Computed values

PBEsol gives Al6N5P (space group P3m1, no. 156) (+1% biaxial strain in the (0001) plane) an average volume per atom of 11.9 Å³/atom.
PBE gives Co2HfSi2 (space group I4/mmm, no. 139) (+0.8% biaxial strain in the (001) plane) a DOS near E_F (about ±0.2 eV) of 0.569 states/eV per atom, a strain energy per atom of 1.885 meV atom⁻¹ and a mean in-plane normal stress in the tension-positive convention of 2.490 GPa.
r2SCAN gives La2RuCoO6 (space group Fm-3m) a magnetic moment of 0.50 μB/atom.
WC gives Tl2ClBr (space group P4/mmm) (remark: doubtful) a conduction-band effective mass of 0.22 m_0.
rigid-ion Morse (force field) gives SnSi2O6 (space group C2) (+2.4% biaxial strain in the (100) plane, other dimensions held) a strain energy per atom of 2.625 meV atom⁻¹ and a mean in-plane normal stress in the tension-positive convention of 1.141 GPa.
PBEsol gives GeN8Si2Sn3 (space group Pm, no. 6) (+3% biaxial strain in the (001) plane, other dimensions held) an average nearest-neighbor distance of 1.856 Å, a d_min(Sn–first shell) of 2.002 Å and a largest Sn–ligand distance in the first coordination shell of 2.099 Å.
PBEsol predicts that MgPbSeTe (space group P3m1, no. 156) (at 3 GPa) has an average volume per atom of 31.5 Å³/atom.
MACE-MPA-0 (machine-learned potential) gives GeSnSTe (space group R3m) a G_H of 14.55 GPa, a polycrystalline Young's modulus (Hill) of 38.32 GPa, an elastic constant C11 of 66.64 GPa, an elastic constant C12 of 24.28 GPa, an elastic constant C13 of 25.74 GPa and an elastic constant C33 of 38.87 GPa.
PBE gives SnPb3 (space group P3m1) (at 1.5 GPa) (remark: doubtful) a DOS(E_F) of 0.205 states/eV per atom.
HSE03 gives As2Mg4Se (space group P-6m2, no. 187) a calculated band-gap energy of 1.12 eV.
PBE gives CdS (space group P63/mmc, no. 194) a formation enthalpy of -0.46 eV/atom. Experimentally, CdS (P63mc) has a formation enthalpy of -161.9 kJ/mol (single crystal, 298 K).
GW (G₀W₀@LDA) predicts that zinc-blende AlP (on the lattice of GaP) has a calculated band-gap energy of 2.39 eV. Measurements on unstrained AlP (zincblende, F-43m) find a band gap of 2.43 eV (300 K, indirect).
PBE predicts that BiNaO2 (space group C2/c, no. 15) has an average volume per atom of 16.1 Å³/atom. In experiments on BiNaO2 (C2/c), the volume is 15.60 Å³/atom (diffraction).
rev-vdW-DF2 predicts that MoTe4W (space group P-6m2, no. 187) (+4.5% biaxial strain in the (0001) plane) has an average volume per atom of 27.1 Å³/atom.
optB88-vdW predicts that 2H-Se2W has a m_h* (harmonic average over directions) of 0.794 m_0. Experiment gives Se2W (1H monolayer, P63/mmc) a hole mass of 0.4 m_e (monolayer, doped, scanning SET compressibility).
LDA gives B20 RhSi (space group P213, no. 198) a G_H of 97.66 GPa, a polycrystalline Young's modulus (Hill) of 260.3 GPa, an elastic constant C11 of 377.7 GPa, an elastic constant C12 of 199.7 GPa, an elastic constant C44 of 103.9 GPa and a Poisson's ratio ν_H in the Hill approximation of 0.333.
PBE gives LuS (space group P63/mmc, no. 194) a D_calc of 8.623 g/cm³, an average nearest-neighbor distance of 2.723 Å, an a of 3.666 Å, a unit-cell parameter c of 6.849 Å and a shortest distance between lutetium and a neighbouring atom of 2.723 Å.
PBE gives L10 IrV an average volume per atom of 13.9 Å³/atom. In the lab, it shows a volume of 14.00 Å³/atom (diffraction).
PBEsol gives Ba2O6PbSn (space group P4/mmm, no. 123) a D_calc of 7.723 g/cm³, an average nearest-neighbor distance of 2.255 Å, an a of 4.213 Å, a unit-cell parameter c of 8.437 Å and a mean bond length between the Pb site and its 6 nearest neighbours of 2.131 Å.
SCAN gives Al3As2GaSb2 (space group Cmm2, no. 35) a m_h* (harmonic average over directions) of 0.188 m_0.
LAK predicts that ZrTiN2 (space group R-3m) (-1% biaxial strain in the (0001) plane) has a DOS near E_F (about ±0.2 eV) of 0.356 states/eV per atom.
PBE gives GeO6SnZn2 (space group R3, no. 146) an average volume per atom of 11.1 Å³/atom.
PET-OMat-S (machine-learned potential) predicts that Sn3Si (space group P3m1) (-1.5% uniaxial strain along [0001]) has an average volume per atom of 32.0 Å³/atom.
PBEsol gives a freestanding sheet of BiI6Sb (-0.8% biaxial strain in its plane) a lowest ω_opt(Γ) (< 0 if imaginary) of 27.78 1/cm.
PBEsol gives BaHfO6SnSr (space group F-43m, no. 216) an average volume per atom of 13.9 Å³/atom.
PET-OMat-S (machine-learned potential) predicts that CoNiO2 (space group R-3m, no. 166) (-0.75% uniaxial strain along [0001]) has a strain energy per atom of 0.355 meV atom⁻¹ and a σ (uniaxial, tension positive) of -1.536 GPa.
MACE-MPA-0 (machine-learned potential) gives rock-salt GeSe (+1.5% biaxial strain in the (001) plane) an average volume per atom of 23.3 Å³/atom. In experiments on unstrained GeSe (Pnma), the volume is 22.57 Å³/atom (diffraction).
PBEsol gives YScInN3 (space group Cmcm) a m_h* (harmonic average over directions) of 0.381 m_0 and an energy difference ΔE with respect to the I4mm ordered configuration of -4.929 meV atom⁻¹.
LDA gives GaO4Sb (space group P3121, no. 152) a D_calc of 5.037 g/cm³, an average nearest-neighbor distance of 1.836 Å, an a of 4.973 Å, a unit-cell parameter c of 11.79 Å and a mean bond length between the Sb site and its 4 nearest neighbours of 1.888 Å. As measured, GaO4Sb (tetragonal, P42/mnm) has a density of 6.57 g/cm³ (powder, from lattice parameters, X-ray density).
PBEsol gives cubic perovskite SrNbO3 (space group Pm-3m) an average volume per atom of 12.9 Å³/atom. Experiment gives SrNbO3 (Pnma) a volume of 13.07 Å³/atom (diffraction).
MACE-MPA-0 (machine-learned potential) predicts that AsFe2Ga (space group P21, no. 4) (+1% biaxial strain in the (001) plane) has an average volume per atom of 13.0 Å³/atom.
PBE gives CGe3 (space group R3m, no. 160) a DOS near E_F (about ±0.2 eV) of 0.147 states/eV per atom, an average Fermi velocity of 4.097 10⁵ m/s, a G_H of 52.56 GPa, a polycrystalline Young's modulus (Hill) of 129.8 GPa, an elastic constant C11 of 141.8 GPa and an elastic constant C12 of 53.69 GPa.